Simulation summary

We ran LDA on Cd1 Li2 Pb1 (Fm-3m, No. 225) (using the Li<sub>2</sub>CdSb cell parameters) and found that its calculated band gap is 0.00 eV.
We ran PBE on Al4 Cu2 Ir1 Ni1 (Pmmm, No. 47) and found that its density is 7.627 g/cm³, its mean distance to the nearest neighbour is 2.559 Å, its lattice constant a is 2.958 Å, its lattice constant b is 5.966 Å, its lattice constant c is 5.996 Å and its mean distance from the Ir site to its 14 nearest neighbours is 2.757 Å.
When TaGeSi (Pmc21) (on the lattice of MoGeSi) is calculated with PBE, the density of states within about 0.4 eV of the Fermi level is 0.434 states/eV per atom.
When Ca1 O4 V2 (Pnma, No. 62) is calculated with r²SCAN, the largest spin moment on one atom is 1.850 μB. In the lab, it shows an ordered moment of 1 μB (orthorhombic, for V, 4.2 K).
When ordered MnSe<sub>0.25</sub>Te<sub>0.75</sub> (Pmm2, No. 25) ([100], [001] shear strain component = +5.4%) is calculated with vdW-DF-cx, the calculated smallest direct gap is 0.711 eV.
When a nanosheet of ordered W<sub>0.5</sub>Mo<sub>0.5</sub>Te<sub>2</sub> (under an in-plane biaxial strain of +1.6%) is calculated with r²SCAN, the mean electron mass is 0.36 m_e.
We ran SevenNet-l3i5 (machine-learned potential) on PdNi3Si4 (Pm) and found that its bulk modulus is 163 GPa.
We ran PBE+D3(BJ) on ordered In<sub>0.5</sub>Ga<sub>0.5</sub>S<sub>0.25</sub>Se<sub>0.75</sub> (P3m1, No. 156) and found that its hole mass (harmonic mean over directions) is 0.195 m_e.
When ordered Sc<sub>0.8</sub>In<sub>0.2</sub>N (Immm, No. 71) is calculated with r²SCAN, the energy of formation is -1.72 eV/atom.
When Ag3 Bi2 Cs3 (P-6m2, No. 187) is calculated with HSE06, the calculated band gap is 0.00 eV.
When Ag1 Co2 Cu1 (P-6m2, No. 187) is calculated with SevenNet-0 (machine-learned potential), the elastic constant C44 is 32.61 GPa, the Poisson's ratio (Hill average) is 0.350, the longitudinal speed of sound in a polycrystal is 4.797 km/s, the transverse speed of sound in a polycrystal is 2.303 km/s and the elastic Debye temperature is 326.4 K.
We ran PET-OMAD-S (machine-learned potential) on a nanosheet of S2 W1 (remark: without LO-TO splitting) and found that its top optical phonon is 429 cm-1.
We ran PBEsol on YLuAl2O6 (P-3m1) and found that its volume is 11.4 Å³/atom.
When Mo1 Nb1 P4 Ta2 (P3m1, No. 156) (+4.5% equibiaxial strain in (0001)) is calculated with PBEsol, the volume is 16.0 Å³/atom.
We ran MACE-MPA-0 (machine-learned potential) on Al2 Ni1 Rh1 (P4/mmm, No. 123) (+2.4% uniaxial strain parallel to [001]) and found that its volume is 12.9 Å³/atom.
We ran PBEsol on monoclinic GaAlO<sub>3</sub> (+3.6% biaxial strain in (010), no Poisson relaxation) and found that its calculated band gap is 2.45 eV. As measured, GaAlO3 (alloy, R-3c) has a band gap of 6.45 eV (film, XPS energy-loss onset).